DFT results

monoclinic N in #4, at p = 3 GPa by HSE06+D3 → calculated smallest direct gap 9.102 eV [lab value: N2 (Pa-3): optical gap = 8.5 eV (film, 6 K, VUV absorption)]
orthorhombic SbInO3 in #62 by HSE06+BSE → reflectance at 589 nm 19.29 %, refractive index at 589 nm 2.567